First-principles data

At the HSE level, Ca2Ti2SnSiO10 [C2] (+0.75% biaxial strain in the (010) plane) (remark: without LO-TO splitting) shows a highest optical phonon frequency at Γ of 938 cm⁻¹.
At the GGA-PBEsol level, Pb1 Se2 Te3 Zn4 [No. 160] (with the lattice vectors of CdZn4Se2Te3) (remark: without LO-TO splitting) shows a highest optical phonon frequency at Γ of 243 cm⁻¹.
At the PET-MAD-S 1.6+D3(BJ) (machine-learned potential) level, chalcopyrite cadmium germanium diarsenide (P = 2 GPa) (remark: without LO-TO splitting) shows a highest optical phonon frequency at Γ of 277 cm⁻¹. When CdGeAs2 (I-42d) at ambient pressure is measured, the highest zone-centre phonon is 273.7 cm⁻¹ (room-temperature micro-Raman).
At the PET-OMat-S (machine-learned potential) level, Co2N [Pnnm] (+3.6% shear strain between [010] and [100]) (remark: without LO-TO splitting) shows a highest optical phonon frequency at Γ of 687 cm⁻¹.
At the rVV10 level, Ge2 S1 Se3 [No. 6] (with the lattice vectors of Hf2SSe3) (remark: doubtful: differences from other cells or methods may come from unequal k-meshes, smearings or other settings; without LO-TO splitting) shows a highest optical phonon frequency at Γ of 276 cm⁻¹.
According to r²SCAN, palladium ditelluride (PdTe2) [No. 164] (under uniaxial strain of -2.25% in the [0001] direction) (remark: without LO-TO splitting) has a highest optical phonon frequency at Γ of 178 cm⁻¹.
At the DFT-LDA level, Al1 Co1 Hf1 Ru1 [No. 216] (remark: without LO-TO splitting) shows a highest optical phonon frequency at Γ of 304 cm⁻¹.
According to GGA-PBEsol, Cs2 F6 In1 Na1 [No. 225] (remark: without LO-TO splitting) has a highest optical phonon frequency at Γ of 470 cm⁻¹.